ZrHfN2Cl2 [R3m], 2D form, 2-layer by SevenNet-l3i5+D3(BJ) (machine-learned potential) -> cleavage energy 0.32 J m⁻²
CSi3 [P3m1], arsenic incorporated on the carbon sublattice (site 1 of 2), substitution level 1/8 by MACE-MPA-0 (machine-learned potential) -> ΔE_sub 0.14 eV
C14 HfAl2 [P63/mmc], (10-10) surface, 13.6 Å film by GGA-PBE -> avg. NN distance rNN 2.736 Å, z_max − z_min of the slab's atomic positions 12.63 Å, minimum atomic pair distance r_min 2.477 Å
cuprous oxide(111) surface [Pn-3m], film thickness 4.9 Å by GGA-PBEsol -> ionization energy 5.25 eV; vs experimental value: ionisation energy = 5.78 eV ((111) face, 90 K, 6 eV laser photoemission)
AlBN2 [R3m], neutral missing nitrogen atom (next to 1 Al and 3 B), 28-atom supercell, elemental reference states by GGA-PBEsol (remark: doubtful: it includes the strain energy of another functional's geometry) -> ΔEf 4.16 eV
NiPdGeSi(100) surface [Pmn2_1], film thickness 5.2 Å by BLYP -> electron work function 3.99 eV
perovskite BaZrS3 [Pnma], (001) surface, 13.9 Å film by GGA-PBE -> electron affinity χ 4.66 eV
TlAlPAs [Pm], (010) surface, 10.4 Å film by HSE06+D3(BJ) -> electron affinity χ 4.10 eV